{"formula": "PbLu2Se4", "sg": "I-4m2, No. 119", "xc": "r2SCAN+rVV10", "volume per atom [Å3/atom]": 27.6}
{"formula": "ScTiSi2", "sg": "Pbcm, No. 57", "xc": "r²SCAN", "volume per atom [Å3/atom]": 16.4}
{"formula": "Hf3Ni3Sb4", "sg": "Cm, No. 8", "xc": "r2SCAN+rVV10", "volume per atom [Å3/atom]": 20.9}
{"formula": "KAlICl3", "sg": "P212121, No. 19", "xc": "r²SCAN", "volume per atom [Å3/atom]": 33.1}
{"formula": "Pb2MoO5", "sg": "C2/m", "case": "no spin", "lab value": "Pb2MoO5 (C2/m): volume = 16.98 Å³/atom (diffraction)", "xc": "GGA-PBE", "volume per atom [Å3/atom]": 18.6}
{"formula": "YMgFe2Co2", "sg": "Imm2, No. 44", "xc": "r²SCAN", "volume per atom [Å3/atom]": 14.9}
{"formula": "PdSe2I2Br4", "sg": "P-1, No. 2", "xc": "r2SCAN+rVV10", "volume per atom [Å3/atom]": 32.3}
{"formula": "ThFe2Br", "sg": "P-3m1", "xc": "r2SCAN+rVV10", "volume per atom [Å3/atom]": 22.6}